DFT results

At the r²SCAN+rVV10 level, InP3 in No. 166 shows an E_f of -0.15 eV/atom.

According to r2SCAN, TiBa2O4 in No. 139 has an E_f of -3.27 eV/atom. In the lab, TiBa2O4 (P21/c) shows a formation enthalpy of -2243 kJ/mol, or -3.321 eV per atom.

At the r2SCAN level, BeCu6Mg6 in No. 166 shows an E_f of -0.10 eV/atom.

According to r2SCAN, Al6GaCu7O14 in No. 148 has an E_f of -2.17 eV/atom.